Pt₂Zr₂Se₇Te (space group P3m1, no. 156), +1.2% shear strain between [1-100] and [11-20]
functional: HSE06+D3(BJ)
density of states within about 0.4 eV of the Fermi level: 0.103 states/eV per atom

Sc5HfN5 (space group C2/m), at 6 GPa
functional: DFT-r2SCAN
longest distance from Hf to its first shell of neighbours: 2.229 Å
change in volume: -2.901 %

TlNiAlF₆ (thallium nickel aluminum fluoride) (space group P312, no. 149), +3.6% biaxial strain in the (0001) plane, other dimensions held
functional: MACE-MPA-0 (machine-learned potential)
energy relative to the unstrained cell: 15.76 meV/atom
mean in-plane stress, positive in tension: 4.072 GPa

Fe-Co-Pd compound Fe₂CoPd₃ (space group P2/m, no. 10)
functional: DFT-PBEsol
formation energy: 0.00 eV per atom

Y-Lu-Zn-Al compound Y₂LuZn₆Al₆ (space group Fmmm, no. 69)
functional: HISS
calculated band gap: 0.00 eV

AgCrTe₂ (silver chromium telluride) (space group Cm, no. 8)
functional: DFT-r2SCAN
remark: not the ground state
volume: 26.2 Å³ per atom

Pt₂K₂RbCsTe₄ (space group C2, no. 5), -0.5% biaxial strain in the (010) plane
functional: PET-OMat-S (machine-learned potential)
volume: 35.8 Å³ per atom

Sc-Zn-Al compound Sc₂ZnAl (space group P4/mmm, no. 123)
functional: DFT-r2SCAN
density of states within about 0.2 eV of the Fermi level: 0.586 states/eV per atom
mean Fermi velocity: 3.640 10⁵ m/s
shear modulus (Hill average): 50.50 GPa
Young's modulus (Hill average): 125.8 GPa
Poisson's ratio (Hill average): 0.245
longitudinal speed of sound in a polycrystal: 6.105 km/s

NaHSe (sodium hydroselenide) (space group P2₁/m, no. 11), +0.75% shear strain between [001] and [010]
functional: optB86b-vdW
hole mass (harmonic mean over directions): 0.696 m_e

Ti-Bi compound Ti₇Bi (space group I4/mmm, no. 139)
functional: SCAN
density of states within about 0.2 eV of the Fermi level: 1.215 states/eV per atom

Li₂CaAg₂P₂ (lithium calcium silver phosphide) (space group R3̄m, no. 166), -1.6% biaxial strain in the (10-10) plane
functional: DFT-r2SCAN
volume: 17.1 Å³ per atom

Ge₆Se₅Te (space group C2/m, no. 12), at 1 GPa
functional: BEEF-vdW
volume: 24.5 Å³ per atom

TaZrSe2 (space group P63/mmc)
functional: HISS
elastic constant C33: 330.8 GPa
elastic constant C44: 4.38 GPa
Poisson's ratio (Hill average): 0.362

MoPO₅ (space group C2/c, no. 15), at 8 GPa
functional: PBEsol+DMFT
largest lasting moment of a d shell in the paramagnet: 0.762 μB
largest instantaneous moment of a d shell: 1.674 μB
mass enhancement of the quasiparticles: 1.929

GaSeBr₇ (space group Pc, no. 7)
functional: rev-vdW-DF2
volume: 33.5 Å³ per atom
experimental value: volume = 33.69 Å³/atom (208 K, diffraction)

Sc₃BiN (scandium bismuth nitride) (space group Pm3̄m, no. 221)
functional: MS2
calculated band gap: 0.00 eV

SNF₃ (space group Pnma, no. 62)
functional: rev-vdW-DF2
volume: 15.6 Å³ per atom

La-Co-Sn compound La₂Co₂Sn (space group R3̄m, no. 166)
functional: DFT-HSE06
volume: 29.0 Å³ per atom

Ag₂UO₄ (silver uranium oxide) (space group Cmmm, no. 65)
functional: DFT-PBEsol
remark: doubtful
mean electronic relative permittivity: 6.115
long-wavelength refractive index (mean over directions): 2.473

Mo₂N (dimolybdenum nitride) (space group P4₂/mnm, no. 136), on the lattice of V2N
functional: r²SCAN-L
density of states within about 0.2 eV of the Fermi level: 0.568 states/eV per atom

W₄Se₅Te₃ (space group P3m1, no. 156)
functional: r²SCAN+D3(BJ)
remark: doubtful: the gap is so narrow that the bands may be crossed or inverted
calculated smallest direct gap: 0.424 eV

Pb4H6Cl10Si4 (space group P-1)
functional: r²SCAN+D3(BJ)
mean electron effective mass: 1.01 electron masses

Fr₂CuCl₅ (francium copper chloride) (space group P4/mmm, no. 123), +1.5% biaxial strain in the (001) plane, other dimensions held
functional: DFT-HSE06
calculated band gap: 0.00 eV

Fe-In compound Fe₃In₂ (space group R3̄m, no. 166)
functional: DFT-PBEsol
calculated band gap: 0.00 eV

Y-Pd-Al compound YPdAl₅ (space group P4/mmm, no. 123), -0.5% uniaxial strain along [100]
functional: HISS+SOC
volume: 18.0 Å³ per atom

ScLuH₄F₂ (space group I4/mmm, no. 139)
functional: DFT-PBEsol
formation energy: -1.44 eV per atom

LiYbSi (space group P-6m2)
functional: MACE-MPA-0 (machine-learned potential)
bulk modulus: 33 GPa

Ru-Co-Au compound Ru₄CoAu₄ (space group I4/mmm, no. 139)
functional: HISS
calculated band gap: 0.00 eV

LuNi3Si2 (space group P6/mmm)
functional: MACE-MPA-0 (machine-learned potential)
formation energy: -0.74 eV per atom

Ir-Cu-Al compound Ir₃CuAl₄ (space group I4/mmm, no. 139), I4/mmm order with 42% unlike pairs
functional: DFT-PBEsol
density of states within about 0.4 eV of the Fermi level: 0.275 states/eV per atom

FeCoNi2 (space group Imm2), on the lattice of RuCoNi2
functional: PBEsol+DMFT
largest lasting moment of a d shell in the paramagnet: 2.318 μB
largest instantaneous moment of a d shell: 2.639 μB

Cu-Zn-Ga compound CuZn₅Ga₄ (space group R3̄m, no. 166)
functional: HSE12s
remark: doubtful: the k-mesh, or the interpolation on it, may be too coarse
density of states within about 0.2 eV of the Fermi level: 0.341 states/eV per atom